[PBEsol] RuRh [C2], +0.5% biaxial strain in the (010) plane: volume per atom = 13.5 Å^3/atom
[SevenNet-0 (machine-learned potential)] Cd3ZnSe4 [Cm], -1% biaxial strain in the (010) plane: volume per atom = 28.1 Å^3/atom
[PBE] InGaAl4N6 [Cm], -3% biaxial strain in the (010) plane: volume per atom = 11.2 Å^3/atom
[PBE] NaLaZr2O6 [P4/mmm], at 2 GPa: volume per atom = 13.9 Å^3/atom
[PBE] GaSbO4 [P3121]: volume per atom = 16.5 Å^3/atom
[MACE-MPA-0 (machine-learned potential)] manganese selenide [P6_3/mmc], +1% biaxial strain in the (10-10) plane: volume per atom = 20.3 Å^3/atom [observed: unstrained MnSe (P63mc): volume 24.70 Å³/atom (diffraction)]
[PBE] Pb2TiSnO6 [Pmm2]: volume per atom = 13.8 Å^3/atom
[PBEsol] TaNb3As2P2 [Cm], +2% biaxial strain in the (001) plane: volume per atom = 16.7 Å^3/atom
[r2SCAN] 2H-aluminum nitride, +1% biaxial strain in the (0001) plane: volume per atom = 10.6 Å^3/atom [observed: unstrained AlN (P63mc): volume 10.43 Å³/atom (diffraction)]
[MACE-MPA-0+D3(BJ) (machine-learned potential)] In3GaAlP5 [R3m]: volume per atom = 23.6 Å^3/atom
[PBE] Pt2Si3 [P6_3/mmc], -0.8% biaxial strain in the (0001) plane: volume per atom = 16.1 Å^3/atom
[PBE] BaPbSr2Hf4O12 [I4/mmm], at 10 GPa: volume per atom = 13.7 Å^3/atom
[PBE] Nb3V3Ru2 [R3m]: volume per atom = 15.2 Å^3/atom
[LDA] Ga4N3As [P3m1]: volume per atom = 13.4 Å^3/atom
[PBE] Zr2WGe6 [C222]: volume per atom = 17.4 Å^3/atom
[PBE] B4NAs3 [R3m]: volume per atom = 12.1 Å^3/atom
[PET-MAD-S 1.6 (machine-learned potential)] HfSSe [R3m], -1% uniaxial strain along [1-100]: volume per atom = 24.3 Å^3/atom
[WC] Mg2CdZnO4 [R3m]: volume per atom = 10.4 Å^3/atom
[PBE+D3(BJ)] niobium tetrachloride [C2/m], at 2 GPa: volume per atom = 22.3 Å^3/atom [observed: NbCl4 (C2/m) at ambient pressure: volume 24.57 Å³/atom (diffraction)]
[PBE] c-indium oxide: volume per atom = 13.7 Å^3/atom [observed: volume 12.94 Å³/atom (diffraction)]
[r2SCAN] WCrGe2Si2 [Amm2], -2% biaxial strain in the (100) plane: volume per atom = 13.1 Å^3/atom
[LDA] gold [Fm-3m]: volume per atom = 16.6 Å^3/atom [observed: volume 16.96 Å³/atom (diffraction)]
[PBEsol] Ag3Cd [P63/mmc], +1% uniaxial strain along [11-20]: volume per atom = 17.4 Å^3/atom
[PBEsol] RbSO2F [P21/m], -1% biaxial strain in the (001) plane: volume per atom = 18.8 Å^3/atom [observed: unstrained RbSO2F (P21/m): volume 19.16 Å³/atom (diffraction)]